{"compound": "ScSe3", "space_group": "P4/ncc", "method": "rev-vdW-DF2", "energy barrier for interlayer sliding [meV/Å^2]": 0.13, "interlayer sliding barrier (at the harder gap if there are two) [meV/Å^2]": 0.13}
{"compound": "CuBaSi2O6", "space_group": "Pc", "method": "HSE06", "formation enthalpy [eV/atom]": -2.60}
{"compound": "Cd(OH)Br", "space_group": "P-3m1", "method": "r2SCAN", "shear elastic modulus [GPa]": 11, "E-modulus [GPa]": 28}
{"compound": "Ca3B2N4", "space_group": "Pm-3m", "method": "HSE06", "calculated E_g [eV]": 3.21}
{"compound": "Al2ScAsTe3", "space_group": "P3m1", "method": "r²SCAN+rVV10", "net spin moment [μB per atom]": 0.00}
{"compound": "Nb5In2N6", "space_group": "P-6m2", "method": "r2SCAN", "bulk modulus B_0 [GPa]": 164}
{"compound": "InYTe2", "space_group": "R-3m", "method": "r2SCAN", "density [g/cm3]": 5.59, "E_hull (compound itself excluded from the hull) [meV atom⁻¹]": 22, "energy of cohesion [eV/atom]": 3.92}
{"compound": "LiNbO3-type TiZnO3", "system": "(11-20)-oriented surface", "method": "r²SCAN+U", "remark": "with the H2O split", "H2O adsorption energy at a metal or metalloid cation site [eV]": -1.78}
{"compound": "NiAs-type AlAs", "space_group": "P63/mmc", "method": "r²SCAN+rVV10", "density [g/cm3]": 4.71, "E_hull (compound itself excluded from the hull) [meV atom⁻¹]": 288, "energy of cohesion [eV/atom]": 3.72, "DOS at the Fermi level [per eV per atom]": 0.14, "lab value": "AlAs (F-43m): density 3.79 g/cm³ (298 K), cohesive energy 178 kcal/mol (four-coordinate structure)"}
{"compound": "Ti6Mg21O26", "space_group": "Fm-3m", "method": "r2SCAN", "shear elastic modulus [GPa]": 136, "E-modulus [GPa]": 324}
{"compound": "Zr4Si3As4Te", "space_group": "Pmm2", "method": "r2SCAN", "density [g/cm3]": 6.35, "E_hull (compound itself excluded from the hull) [meV atom⁻¹]": 59, "energy of cohesion [eV/atom]": 5.07, "DOS at the Fermi level [per eV per atom]": 0.26}
{"compound": "GaMg8Cu15Si8Se24S8", "space_group": "P1", "method": "r²SCANh", "calculated E_g [eV]": 1.93}
{"compound": "CuLuBaSe3", "space_group": "Pnma", "method": "r2SCAN", "volume per atom [Å³/atom]": 26.1}
{"compound": "AlAuF8", "space_group": "P-1", "system": "(001)-oriented surface", "method": "HSE06, as a correction to r²SCAN+rVV10", "IP (HSE06) [eV]": 11.31, "electron affinity (EA) from the HSE06 hybrid functional [eV]": 7.73}
{"compound": "B2AsP", "space_group": "P-4m2", "method": "r²SCAN+rVV10", "formation enthalpy [eV/atom]": -0.29}
{"compound": "TlBi2", "space_group": "P6/mmm", "system": "(10-12) surface", "method": "r²SCAN+rVV10", "surface energy γ [J/m^2]": 0.47}
{"compound": "stage-1 CsC8", "method": "r²SCAN+rVV10", "net spin moment [μB per atom]": 0.00}
{"compound": "Ca3V12O32B", "space_group": "P1", "method": "HSE06", "remark": "the magnetic order is undecided", "max. atomic moment [μ_B]": 1.47, "magnetisation μ_0M [T]": 0.09, "ferromagnetic stabilization energy relative to the lowest competing magnetic order [meV per magnetic atom]": 0.4}
{"compound": "Hg11Cd15Te20Se6", "space_group": "R3m", "method": "HSE06", "calculated E_g [eV]": 0.73}
{"compound": "Zn4CdTe4S", "space_group": "Imm2", "method": "HSE06", "calculated minimum direct band gap [eV]": 2.02, "calculated E_gap with SO coupling [eV]": 1.79}
{"compound": "Pt4Ag4Ga", "space_group": "C2/m", "system": "(001) surface", "method": "learned potential, on a structure that it relaxed and DFT didn't", "MLIP adsorption energy of O (MLIP-relaxed structure, no DFT relaxation) [eV]": 1.87}
{"compound": "orthorhombic antiperovskite Ca3SiO", "space_group": "Pnma", "method": "HSE06", "calculated E_g [eV]": 0.61, "lab value": "band gap 0.87 eV (powder, diffuse reflectance)"}
{"compound": "Al6C5", "space_group": "C2/m", "method": "r2SCAN", "net spin moment [μB per atom]": 0.00}
{"compound": "AgYBaSeS2", "space_group": "P21/m", "method": "r2SCAN", "high-frequency dielectric constant ε_∞ (r2SCAN)": 5.90}
{"compound": "HfY2O5", "space_group": "P-1", "method": "r2SCAN", "density [g/cm3]": 6.72, "E_hull (compound itself excluded from the hull) [meV atom⁻¹]": 47, "energy of cohesion [eV/atom]": 7.43}
{"compound": "MgCaBa4H12", "space_group": "P-3m1", "system": "(10-12)-oriented surface", "method": "r2SCAN", "surface energy γ [J/m^2]": 0.45}
{"compound": "Cs2TeF6", "space_group": "Fm-3m", "method": "r2SCAN", "net spin moment [μB per atom]": 0.00}
{"compound": "SnTi5Ag12S18", "space_group": "C2221", "method": "r²SCAN+rVV10", "net spin moment [μB per atom]": 0.00}
{"compound": "BaLa2Fe2O7", "space_group": "P42/mnm", "method": "r²SCAN+U", "formation enthalpy [eV/atom]": -2.89}
{"compound": "CsRu2Ir2Ga2As2", "space_group": "P-4m2", "method": "r2SCAN", "volume per atom [Å³/atom]": 19.6}
{"compound": "Sn7InCd7Cu16GdTe24S8", "space_group": "Cm", "method": "r²SCAN+rVV10", "formation enthalpy [eV/atom]": -0.34}
{"compound": "CsTlMgSnO4", "space_group": "R3", "method": "r2SCAN", "net spin moment [μB per atom]": 0.00}